DFT results

AlCoCu$_2$ (P4mm); MACE-MPA-0 (machine-learned potential); shear modulus (Hill average) 52.30 GPa; Young's modulus (Hill average) 140.8 GPa; elastic constant C11 166.7 GPa; elastic constant C12 147.3 GPa; elastic constant C13 135.1 GPa; elastic constant C33 207.4 GPa
rocksalt ZrC; DFT (PBEsol); elastic constant C44 156.4 GPa; Poisson's ratio (Hill average) 0.208; longitudinal speed of sound in a polycrystal 8.319 km/s; transverse speed of sound in a polycrystal 5.051 km/s; elastic Debye temperature 711.4 K [lab value: C44 159.3 GPa (single crystal, 298 K, carbon-deficient, ZrC0.89 to ZrC0.94), Poisson's ratio 0.19 (298 K), longitudinal speed of sound 8.24 km/s (298 K), Debye temperature 700 K (from elastic constants, per gram-atom basis, average or preferred value)]
wurtzite BeO (P63mc), at 6 GPa; PET-OMAD-S (machine-learned potential); elastic constant C44 126.2 GPa; Poisson's ratio (Hill average) 0.238; longitudinal speed of sound in a polycrystal 11.86 km/s; transverse speed of sound in a polycrystal 6.954 km/s; elastic Debye temperature 1218 K [lab value: BeO (P63mc) at ambient pressure: C44 147.7 GPa (single crystal, 300 K), Poisson's ratio 0.201 (isotropic average of measured elastic constants), transverse speed of sound 7059 m/s, or 7.059 km/s (ceramic, 99.5% pure, density 2.86 g/cm3, goniometric acoustic velocity), Debye temperature 1173 K; BeO (wurtzite, P63mc) at ambient pressure: longitudinal speed of sound 12.391 km/s (298 K, Hill average from single-crystal constants, ultrasonic pulse)]
NbW2 (P-3m1); DFT (PBEsol); resistivity at 300 K 3.6 μΩ cm
defect chalcopyrite ZnGa$_2$S$_4$, on the lattice of CdGa2S4; HSE06@PBE; theoretical band gap 3.07 eV
RuAgCu$_2$ (P3m1); SevenNet-0 (machine-learned potential); shear modulus (Hill average) 23.78 GPa; Young's modulus (Hill average) 66.84 GPa; elastic constant C11 177.7 GPa; elastic constant C12 119.8 GPa; elastic constant C13 76.17 GPa; elastic constant C33 167.8 GPa
rock-salt YSe (Fm-3m); PET-OMAD-S (machine-learned potential); bulk modulus 77 GPa [lab value: bulk modulus 82 GPa]
rocksalt SrS (Fm-3m); DFT-LDA; volume 25.8 Å³/atom [lab value: volume 27.14 Å³/atom (diffraction)]
NbWMo2 (Fm-3m); DFT (r2SCAN); formation energy -0.11 eV/atom
β-SiC, -1% uniaxial strain along [110]; DFT (PBE); theoretical band gap 1.25 eV [lab value: unstrained SiC (beta, F-43m): band gap 2.4 eV]
B2 MgAg (Pm-3m), +3% biaxial strain in the (001) plane; DFT (PBEsol) (remark: doubtful: the k-mesh, or the interpolation on it, may be too coarse); volume 18.2 Å³/atom [lab value: unstrained MgAg (Pm-3m): volume 17.64 Å³/atom (diffraction)]
BPS$_4$ (I-4); PET-OMAD-S (machine-learned potential); volume 18.6 Å³/atom [lab value: BPS4 (I222): volume 22.15 Å³/atom (diffraction)]
CaF2-type PtGa$_2$; DFT (PBEsol); resistivity at 300 K 11.1 μΩ cm [lab value: resistivity 19.05 μΩ cm (single crystal, 293 K, four-probe)]
Ag$_2$CuAl (P3m1); DFT (PBEsol) (remark: without LO-TO splitting); highest zone-center phonon 303 cm-1
blue gold (AuIn$_2$); revTPSS; density of states within about 0.2 eV of the Fermi level 0.335 states/eV per atom; mean Fermi velocity 11.96 10⁵ m/s
θ-TaN (P-6m2), +4.5% uniaxial strain along [0001]; r2SCAN+SOC; theoretical band gap 0.00 eV [lab value: unstrained TaN (ε, hexagonal B35): band gap 0 eV (a metal, no gap)]
Ga2AlNAs2 (I-4m2), +2% biaxial strain in the (001) plane; DFT (PBEsol); energy relative to the unstrained cell 5.958 meV/atom; mean in-plane stress, positive in tension 2.555 GPa
antifluorite Li$_2$S (Fm-3m), at 10 GPa; DFT (PBEsol); lattice constant a 5.342 Å; density 2.002 g/cm³; mean distance to the nearest neighbour 2.313 Å; shortest distance from Li to its first shell of neighbours 2.313 Å; longest distance from Li to its first shell of neighbours 2.313 Å; change in volume -15.71 % [lab value: Li2S (fluorite, Fm-3m) at ambient pressure: a = 5.71 Å (X-ray diffraction), density 1.63 g/cm³ (X-ray)]
SiO$_2$ (Cc); GW (G₀W₀@PBE); theoretical smallest direct gap 8.822 eV [lab value: SiO2 (P42/mnm): optical gap 8.75 eV (single crystal, 290 K, optical absorption threshold)]
magnesite (MgCO$_3$) (R-3c); PBEsol+D3(BJ); volume 9.2 Å³/atom [lab value: volume 9.29 Å³/atom (diffraction)]
YScGa$_2$N$_4$ (P4mm); PET-OMat-S (machine-learned potential); lowest optical phonon at the zone centre (negative if imaginary) -244.4 cm⁻¹
SrGa$_4$ (I4/mmm); MACE-MPA-0 (machine-learned potential) (remark: without LO-TO splitting); highest zone-center phonon 208 cm-1
Ti$_2$VCN$_2$ (P3m1); r2SCAN+rVV10; density of states within about 0.2 eV of the Fermi level 0.438 states/eV per atom
HfNiSi (F-43m); PBEsol+SOC (remark: doubtful); hole mass (harmonic mean over directions) 0.675 m_e
Al$_3$BN$_2$P$_2$ (P-4m2), +2.4% uniaxial strain along [001], other dimensions held; hybrid DFT (HSE06); theoretical smallest direct gap 1.134 eV
Y4AsP3 (Pm-3m); DFT (PBEsol); transverse speed of sound in a polycrystal 3.537 km/s; elastic Debye temperature 413.3 K
ScAu$_4$ (I4/m); DFT-LDA; formation energy -0.62 eV/atom [lab value: formation enthalpy -286.5 kJ/mol (high-temperature direct synthesis calorimetry)]
Ti (P6/mmm); PET-OMAD-S (machine-learned potential); elastic constant C44 37.39 GPa; Poisson's ratio (Hill average) 0.283; longitudinal speed of sound in a polycrystal 5.944 km/s; transverse speed of sound in a polycrystal 3.269 km/s; elastic Debye temperature 426.5 K [lab value: C44 70.5 GPa (300 K, measured polycrystal stiffness); Ti (P63/mmc): longitudinal speed of sound 6.05 km/s (iodide titanium crystal bar), transverse speed of sound 3.125 km/s (polycrystal, 295 K); Ti (hcp, P63/mmc): Poisson's ratio 0.34; Ti (α, P63/mmc): Debye temperature 420 K (calorimetric)]
AlB2-type TaB$_2$; DFT (r2SCAN); resistivity times mean free path, ρλ (in the basal plane) 5.843 10⁻¹⁶ Ω m²; resistivity times mean free path, ρλ (along c) 5.599 10⁻¹⁶ Ω m²
LiBaSb (P6$_3$/mmc); DFT (PBEsol); shear modulus (Hill average) 25.07 GPa; Young's modulus (Hill average) 60.03 GPa; elastic constant C11 72.64 GPa; elastic constant C12 13.75 GPa; elastic constant C13 21.10 GPa
cuprite (Cu$_2$O), +0.5% uniaxial strain along [001]; DFT (PBEsol) (remark: without LO-TO splitting); highest zone-center phonon 656 cm-1 [lab value: unstrained Cu2O (Pn-3m): highest zone-centre phonon 79 meV (Γ4- (Γ15-) mode)]
fcc Ir, +1.2% uniaxial strain along [001]; DFT (PBEsol); resistivity times mean free path, ρλ (in the basal plane) 3.730 10⁻¹⁶ Ω m²; resistivity times mean free path, ρλ (along c) 3.623 10⁻¹⁶ Ω m²; energy relative to the unstrained cell 3.275 meV/atom; uniaxial stress, positive in tension 6.092 GPa